Compound & Symmetry & Case & Method & Remark & Result & lab value \\
\hline
RuIr & - & thin film exposing the (110) face, slab thickness ca. 8 Å, Miller indices {100} in the underlying cubic lattice, Ag substitution at the outermost Ir positions & PBEsol & - & work function φ 4.95 eV & - \\
orthorhombic ordered Si1.5Ge0.5C & Imm2 & (100) slab, slab thickness = 9.7 Å & PBE+D3(BJ) & - & ionization potential 5.24 eV & - \\
β-germanium nitride & P6_3/m & S dopant on a N site (S_N) (site 1 of 2), 1 out of 16 & LAK & - & computed widest gap in the density of states around E_F 1.881 eV; computed HOMO-LUMO gap 0.000 eV & - \\
tantalum nitride & - & thin film exposing the (10-10) face, ≈8-Å-thick layer & r2SCAN & - & work function φ 3.99 eV & - \\
orthorhombic CdHgZnTe3 & Imm2 & (100) slab, slab thickness = 9.0 Å & HSE06@PBE & - & computed E_gap 1.82 eV & - \\
orthorhombic disilicon carbide & Imm2 & - & Tersoff (force field) & - & cell volume per atom 12.6 Å³ per atom & - \\
cubic ordered Zn0.75Cd0.25Te & P-43m & - & PBE+D3 & - & energy of mixing ΔE_mix (reference states: CdTe and ZnTe, both in space group F-43m) 9.322 meV atom⁻¹ & - \\
rhombohedral Sc2BiAlO6 & R-3 & - & MACE-MPA-0 (machine-learned potential) & - & cell volume per atom 12.6 Å³ per atom & - \\
rock-salt rubidium fluoride & - & (001) slab, slab thickness = 14.0 Å & HSE06@PBE & - & computed min. direct gap 6.883 eV & bulk RbF (Fm-3m): band gap 10.4 eV \\
rhombohedral ordered Cs1.5Rb0.5O & R-3m & - & LDA & - & hole eff. mass (directional harmonic avg.) 1.580 m₀ & - \\
monoclinic CoNiO4 & P2/m & - & HSE06 & - & net magnetization 0.17 Bohr magnetons per atom & - \\
chalcopyrite AgInS2 & I-42d & (110) surface, 6.3 Å film & PBE & - & ionization potential 5.87 eV & - \\
orthorhombic SrCu2O3 & Pmmn & (100) slab, slab thickness = 4.0 Å & SevenNet-0 (machine-learned potential) & - & specific surface energy 0.80 J/m² & - \\
monoclinic ordered W0.5Mo0.5O3 & Pm & - & rev-vdW-DF2 & - & cell volume per atom 12.7 Å³ per atom & - \\
WZrSeTe3 & P3m1 & Nb substituting for Zr, 1 in 4 & rev-vdW-DF2 & - & energy of substitution 1.12 eV & - \\
cubic vanadium & Im-3m & (110) slab, slab thickness = 10.6 Å & WC & doubtful: it includes the strain energy of another functional's geometry & specific surface energy 2.59 J/m² & V (bcc, Im-3m): mean surface energy 2.5 J/m² \\
GaB5N5P & P3m1 & - & r2SCAN+rVV10 & - & electronic density of states near the Fermi level (within about 0.4 eV) 0.021 states/eV per atom & - \\
low cristobalite (silica) & - & (001) slab, slab thickness = 7.0 Å & PBEsol & - & ⟨d_NN⟩ 1.594 Å; z_max − z_min of the slab's atomic positions 6.102 Å; separation of the closest pair of atoms 1.529 Å & - \\
orthorhombic Ti3CoPd2Ge3 & Amm2 & (010) slab, slab thickness = 11.5 Å & WC & - & work function φ 3.71 eV & - \\
Zr3Cd & - & thin film exposing the (111) face, t ≈ 8 Å, outermost Cd atoms replaced with Al & PBEsol & - & electronic density of states near the Fermi level (within about 0.2 eV) 1.742 states/eV per atom & - \\
Pb2TiSnO6 & R3m & - & PBE & - & cell volume per atom 13.5 Å³ per atom & - \\
rhombohedral CdSnS2 & R3m & nanosheet, 1 monolayer & rev-vdW-DF2 & - & computed E_gap 0.88 eV & - \\
3R-WS2 & R3m & sheet, 2 layers & rev-vdW-DF2 & doubtful & ionization potential 5.45 eV & WS2 (R3m): ionisation energy 5.74 eV (film, 1 layer) \\
B2Te5 & I4/m & neutral B vacancy, 28-atom cell & PBEsol & - & average outward relaxation of the first-neighbor shell around the defect 0.115 Å; max. displacement of host atoms 0.122 Å & - \\
orthorhombic ruthenium disulfide & Pnnm & (001) slab, slab thickness = 3.6 Å & r2SCAN & - & specific surface energy 1.08 J/m² & - \\
InGaAlP3 & Cm & (010) surface, 3.9 Å film & PBEsol & - & ionization potential 5.67 eV & - \\
MnMoO4 & P2/c & - & PBE & not the ground state; doubtful: it includes the strain energy of another functional's geometry & enthalpy of formation -1.78 eV/atom & MnMoO4 (C2/m): formation enthalpy -284.8 kcal/mol (298 K, solution calorimetry) \\
monoclinic GeSi2N4 & Cc & - & HSE06@PBE & - & computed widest gap in the density of states around E_F 4.967 eV; computed HOMO-LUMO gap 4.967 eV & - \\
trigonal Nb2CN & P-3m1 & (10-10) slab, slab thickness = 5.2 Å & LDA (VWN) & - & electronic density of states near the Fermi level (within about 0.2 eV) 0.430 states/eV per atom & - \\
double perovskite strontium aluminum tantalate & Fm-3m & neutral Al-on-Ta antisite defect (Al_Ta), pure-element reservoirs, 40-atom supercell & SevenNet-l3i5 (machine-learned potential) & - & E_f 4.77 eV & - \\
Si3H & - & nanosheet, Cl substituted for the outermost H atoms & LDA & - & ionization potential 5.85 eV & - \\
monoclinic Au3CuSn4 & C2/m & (100) slab, slab thickness = 16.1 Å & PBEsol & doubtful & electronic density of states near the Fermi level (within about 0.2 eV) 0.447 states/eV per atom & - \\